DFT results

Crystal	Space group	System	Theory	Remark	Result	lab value
AgNi2PdSi4	Pm	-	DFT (PBEsol)	-	mass density 6.731 g/cm³; mean NN distance 2.348 Å; a-axis length 5.431 Å; b-axis lattice constant 3.426 Å; cell parameter along the c axis 5.887 Å; ∠(a, c) of the conventional cell 90.53 degrees	-
GeSiC2	P-4m2	-	GW (G₀W₀@LDA)	-	calculated band gap Eg 2.4 eV	-
Na5NiSC2	P4/mmm	-	DFT (PBEsol)	-	calculated band gap Eg 0.0 eV	-
ZrTaAlC	P-3m1	-	optB88-vdW	-	DOS within ~0.4 eV of EF 0.367 states/eV per atom	-
Li3In	Fm-3m	-	DFT (PBEsol)	-	bulk modulus B 27 GPa	-
Hf3N8Si3	Imm2	-	DFT (r2SCAN)	-	mean clamped-ion dielectric constant 6.668; zero-frequency electronic refractive index (directional average) 2.582	-
Heusler AlFe2V	-	-	revPBE	-	polycrystalline longitudinal sound velocity 7.660 km/s; polycrystalline transverse sound velocity 4.507 km/s; Debye temperature ΘD from the average sound velocity 651.9 K	-
BiClCuP	P3m1	-	PBE+D3(BJ)	-	softest optical mode frequency at q = 0 (negative if unstable) 24.98 cm^-1	-
ordered ZnS0.5Te0.5	R3m	-	Stillinger-Weber (force field)	-	softest optical mode frequency at q = 0 (negative if unstable) 84.85 cm^-1	-
MgCdZnO3	Imm2	-3% uniaxial strain along [100]	MACE-MPA-0 (machine-learned potential)	-	total energy per atom referenced to zero strain 3.962 meV atom⁻¹; uniaxial stress σ (positive in tension) -3.126 GPa	-
ordered PtGe0.5Si0.5	P21/m	-	PET-OMat-S (machine-learned potential)	-	bulk modulus B 154 GPa	-
CoIr2PtSi4	Pm	-	DFT (PBE)	-	formation energy per atom -0.6 eV/atom	-
cotunnite (lead chloride)	Pnma	+1.5% biaxial strain in the (010) plane	PBE0@PBE	-	calculated band gap Eg 5.5 eV	unstrained PbCl2 (orthorhombic, Pnma): band gap 4.86 eV (5 K, from n=1 and n=2 excitons, assumed hydrogenic, exciton series)
Al2CoNi	Pmn21	on the lattice of CoNiSi2	DFT (PBEsol)	-	magnetic moment per atom 0.1 μB/atom	-
GaS (gallium(II) sulfide)	-	2D form	revTPSS	-	ionization potential (IP) 6.4 eV	-
CsCl-type HgLi	-	-	MS2	doubtful: it includes the strain energy of another functional's geometry	formation energy per atom -0.4 eV/atom	formation enthalpy -87 kJ/mol, or -0.451 eV/atom (291 K, thermochemical data quoted from Bichowsky and Rossini)
rock-salt calcium selenide	Fm-3m	+1.5% uniaxial strain along [110], other dimensions held	DFT (PBEsol)	doubtful	effective mass of electrons 0.38 mₑ	-
ordered Li0.75Na0.25	Fm-3m	-	SCAN	-	DOS within ~0.2 eV of EF 0.439 states/eV per atom; average Fermi velocity 8.863 10⁵ m/s	-
trigonal tellurium	-	-	r2SCAN+D3(BJ)	-	calculated Eg^dir 0.324 eV	band gap 0.33 eV (298 K)
Ge3O8Zr	Cmmm	-	SevenNet-l3i5 (machine-learned potential)	-	formation energy per atom -1.5 eV/atom	-
HfSiO4	I-4m2	-	DFT (PBE)	doubtful	hole effective mass (harmonic mean over directions) 4.746 mₑ	-
ScAl3N4	Pm-3m	at 8 GPa	DFT (r2SCAN)	-	softest optical mode frequency at q = 0 (negative if unstable) 270.0 cm^-1; mean clamped-ion dielectric constant 5.894; zero-frequency electronic refractive index (directional average) 2.428; linear birefringence (e-ray index minus o-ray index) 0.000	-
tetrataenite (FeNi)	-	-	DFT (PBEsol)	-	DOS within ~0.2 eV of EF 0.636 states/eV per atom; average Fermi velocity 4.565 10⁵ m/s; spin polarization near the Fermi level -31.71 %; maximum spin magnetic moment on a single atom 2.533 μ_B; total energy with respect to the CuPt structure type -65.75 meV atom⁻¹	FeNi (alloy, Fm-3m): ordered moment 2.6 μB (for Fe, neutron diffuse scattering)
CoPd2PtSi4	Pm	-	DFT (PBE)	-	mean distance d_avg of the 10 nearest atoms from the Co site 2.567 Å	-
CGe6Si5	P3m1	at 20 GPa	DFT (PBE)	-	DOS within ~0.4 eV of EF 0.114 states/eV per atom	-
KBa2Ni3O6	Fmmm	-	DFT (r2SCAN)	-	magnetic moment per atom 0.1 μB/atom	-
La2NiHfO6	P4/mmm	-	DFT (PBEsol)	doubtful	magnetic moment per atom 0.1 μB/atom	-
Hg2SSe	P-4m2	-0.5% uniaxial strain along [001]	DFT (PBEsol)	-	softest optical mode frequency at q = 0 (negative if unstable) 19.32 cm^-1	-
Hg4S2SeTe	P-4m2	-	B3LYP	-	calculated band gap Eg 0.0 eV	-
Ca2O6SnTi	P4/mmm	at 4 GPa	rev-vdW-DF2	-	calculated Eg^dir 3.179 eV	-
STeW	R3m	at 2 GPa	rSCAN	-	calculated Eg^dir 1.821 eV	-
CePrH4	R-3m	-	DFT (PBEsol)	-	mass density 6.036 g/cm³; mean NN distance 2.326 Å; a-axis length 3.813 Å; cell parameter along the c axis 18.69 Å; mean distance d_avg of the 8 nearest atoms from the Pr site 2.343 Å	-